Compound  Space group  Case  Functional  Remark  Result  expt.
tetragonal Ta3Mo5 intermetallic  I4mm, no. 107  -  PET-OMAD-S (machine-learned potential)  -  incompressibility 228 GPa  -
alpha-AgGaO2  R-3m  -  evGW@r²SCAN  -  computed largest Eg near the Fermi energy 2.451 eV; computed energy gap between occupied and unoccupied states 2.451 eV  band gap = 2.5 eV (3-layer polytype, powder, diffuse reflectance)
monoclinic Pb4SnSTe4  Cm, no. 8  (010) face, 6.9 Å film  LDA  -  ionisation energy 4.65 eV  -
tetragonal BeCdGe2P4  I-4, no. 82  Cu dopant on a Cd site (Cu(Cd)), 1 in 5  r²SCAN  -  cell length a 5.399 Å; lattice constant c 10.70 Å; average of the 4 shortest interatomic distances from the doping site 2.266 Å; relative variation of the volume per atom -1.947 %  -
tetragonal LaAg2Sn2 intermetallic  P4/nmm, no. 129  In dopant on a Sn site (In(Sn)) (4-fold site), 25% In  r²SCAN  -  cell length a 4.580 Å; lattice constant c 11.69 Å; average of the 4 shortest interatomic distances from the doping site 2.801 Å; relative variation of the volume per atom -0.778 %  -
rhombohedral silver copper selenide (AgCu8Se6)  R-3, no. 148  Te dopant on a Se site (Te(Se)), 1 in 12  vdW-DF2  doubtful: it includes the strain energy of another functional's geometry  energy of substitution 0.14 eV  -
tetragonal rubidium gallium iodide (Rb4GaI5)  I4, no. 79  (100) face, 22.5 Å film  rev-vdW-DF2  -  E_vac − E_CBM 2.02 eV  -
tetragonal magnesium manganese oxide (Mg3MnO4)  I4/mmm, no. 139  (100) face, 4.3 Å film  HSE12  not the ground state; doubtful: this k-mesh is coarse for a metal  E_vac − E_CBM 1.58 eV  -
trigonal hafnium zirconium palladium antimonide (Hf3Zr3PdSb2)  P31m, no. 157  -  r²SCAN  -  cell length a 7.790 Å; lattice constant c 3.691 Å  -
SrMgAg2In2  P-3m1  (10-10) surface, 12.3 Å film  PBEsol  -  surface energy γ 0.99 J/m²  -
fergusonite YNbO4  -  Mn dopant on a Nb site (Mn(Nb)), 1 in 4  mBEEF  doubtful: it includes the strain energy of another functional's geometry  energy of substitution 5.35 eV  -
orthorhombic PtNi6AgAl8 intermetallic  Cmmm, no. 65  neutral Ni vacancy (V(Ni)) (site 1 of 3), 32-atom cell, from the pure elements  GAM  doubtful: it includes the strain energy of another functional's geometry  energy of formation 2.53 eV  -
tetragonal lanthanum copper cobalt phosphide (LaCuCoP2)  I-4m2, no. 119  Lu dopant on a La site (Lu(La)), 1 in 5  v2-sregTM  -  DOS within ~0.4 eV of EF 0.493 states/eV per atom  -
rhombohedral molybdenum aluminum carbide (Mo2AlC)  R3m, no. 160  (11-20) face, 9.0 Å film  HISS  -  computed band gap Eg 0.00 eV  -
Ti3Ni3GeSi2  -  slab model of the (10-10) surface, about 10 Å thick (on the ordered crystal's own axes)  r²SCAN  -  DOS within ~0.2 eV of EF 0.675 states/eV per atom  -
trigonal Y3Ir2NiAl3 intermetallic  P31m, no. 157  neutral Ir vacancy (V(Ir)), 27-atom cell, from the pure elements  r²SCAN  -  energy of formation 1.99 eV  -
Ag2Te3Mo3O16  C2  neutral O vacancy (site 6 of 8), 24-atom cell  DD-r²SCANH  -  computed energy gap between occupied and unoccupied states 2.775 eV; net spin magnetization integrated over the cell 2 μ_B; maximum spin magnetic moment on a single atom 0.876 μ_B  -
CoCuIn3  P3m1  Sn substituting for In (next to 3 Co and 3 Cu), 1 in 18  PBEsol  -  DOS within ~0.4 eV of EF 0.409 states/eV per atom  -
trigonal yttrium aluminum germanide (Y3Al4Ge2)  P31m, no. 157  As dopant on a Ge site (As(Ge)), 1 in 6  r²SCAN  -  DOS within ~0.4 eV of EF 0.396 states/eV per atom  -
trigonal HgBi2 intermetallic  P-3m1, no. 164  (10-10) face, 15.6 Å film  PBEsol  -  DOS within ~0.2 eV of EF 0.442 states/eV per atom  -
LaIrIn2  Cmcm  -  BEEF-vdW  doubtful: it includes the strain energy of another functional's geometry  formation energy from the elements -0.55 eV/atom  -
monoclinic SnGeHf2Br12  C2/m, no. 12  -  WC  doubtful: it includes the strain energy of another functional's geometry  formation energy from the elements -1.25 eV/atom  -
Pb8Sn2Se3S3Te4  Amm2  -  MACE-MPA-0 (machine-learned potential)  doubtful: the cell and its end members may not have kept one structure  mixing enthalpy with respect to I4mm Pb4SnSe3Te2 and I4mm Pb4SnS3Te2 1.279 meV per atom  -
tetragonal hafnium titanium germanide (Hf2TiGe2)  P4/mbm, no. 127  -  PET-OMat-S (machine-learned potential)  -  incompressibility 133 GPa  -
orthorhombic Ca2AuGa intermetallic  Amm2, no. 38  (010) face, 8.2 Å film  r²SCAN+D3(BJ)-ATM+SOC  -  work function φ 3.04 eV  -
CdBr2  R-3m  sheet, 4 layers  rVV10  -  ionisation energy 7.27 eV  -
tetragonal Rh2PtAl intermetallic  I-4m2, no. 119  neutral Al on the Pt site (Al(Pt)), 32-atom cell  HISS  -  DOS within ~0.4 eV of EF 0.534 states/eV per atom  -
CaPb4S5  Immm  (100) surface, 8.3 Å film  r²SCAN  -  ionisation energy 4.63 eV  -
monoclinic Sn3GeO8  Cm, no. 8  -  HSE06  -  computed largest Eg near the Fermi energy 3.817 eV; computed energy gap between occupied and unoccupied states 3.817 eV  -
hexagonal CaMg6La intermetallic  P-6m2, no. 187  neutral Mg on the La site (Mg(La)), 48-atom cell  LDA  -  DOS within ~0.4 eV of EF 0.668 states/eV per atom  -
rhombohedral CdAlAsSe  R3m, no. 160  Ga dopant on an Al site (Ga(Al)), 1 in 7  LAK  doubtful: it includes the strain energy of another functional's geometry  energy of substitution 0.32 eV  -
monoclinic iron mercury oxide (FeHgO)  C2/m, no. 12  -  MGGAC  -  DOS within ~0.2 eV of EF 0.445 states/eV per atom; spin polarization near the Fermi level -31.98 %; maximum spin magnetic moment on a single atom 3.313 μ_B  -